hybrid DFT (HSE06) predicts that WTi3O8 [#65] has a highest spin moment of any atom of 0.484 μB. DFT (PBE) gives a neutral aluminum antisite on the arsenic site (site 2 of 2) in ordered AlSb0.25As0.75 [#111] (under +1.5% of biaxial strain in the (001) plane, 64-atom cell) a highest spin moment of any atom of 0.658 μB. r²SCAN+rVV10 gives CoNiTi2O6 [R3] (remark: not the ground state) a highest spin moment of any atom of 2.486 μB. DFT-LDA predicts that Suzuki-type Na6MnCl8 has a highest spin moment of any atom of 4.530 μB. hybrid DFT (HSE06) predicts that a 2D slab of MnP2SnSe6 has a highest spin moment of any atom of 4.362 μB. DFT (PBEsol) predicts that FePO3 [#160] has a highest spin moment of any atom of 3.734 μB. DFT (PBEsol) gives a neutral nitrogen monovacancy (site 4 of 6) in InGa3Al2N6 [#156] (36-atom cell) a highest spin moment of any atom of 0.048 μB. DFT (r2SCAN) predicts that the (110) surface of Cs2MoTlF6 [Fm-3m] (13.5 Å film) has a highest spin moment of any atom of 1.690 μB. PBE+D3(BJ) gives NdLaBr4 [#12] a highest spin moment of any atom of 3.455 μB. hybrid DFT (HSE06) predicts that MnCl3 [P3212] (remark: not the ground state) has a highest spin moment of any atom of 3.743 μB. DFT (r2SCAN) gives a nitrogen-on-oxygen substitution (site 2 of 2) in ScAl3O6 [#146] (8.33% N) (remark: doubtful) a highest spin moment of any atom of 0.548 μB. DFT (r2SCAN) predicts that Li2CuW2O8 [#2] has a highest spin moment of any atom of 0.690 μB. As measured, Li2CuW2O8 (P-1) has an ordered moment of 0.65 μB (for Cu, 1.5 K, neutron powder diffraction). DFT (PBEsol) predicts that a slab cut parallel to the (100) plane of Fe4Co (about 11 Å thick ({211} on the underlying cubic axes)) has a highest spin moment of any atom of 2.762 μB. DFT-LDA predicts that a 2D slab of MnZnPCl [#160] (3 layers) (remark: not the ground state) has a highest spin moment of any atom of 4.147 μB. PBE+D3 predicts that a 2D slab of CeLaTe6 [#38] (1 layer) has a highest spin moment of any atom of 0.564 μB. DFT (PBEsol) predicts that N substituting for O (site 4 of 4) in YScSi2O7 [C2] (7.14% N) (remark: doubtful) has a highest spin moment of any atom of 0.521 μB.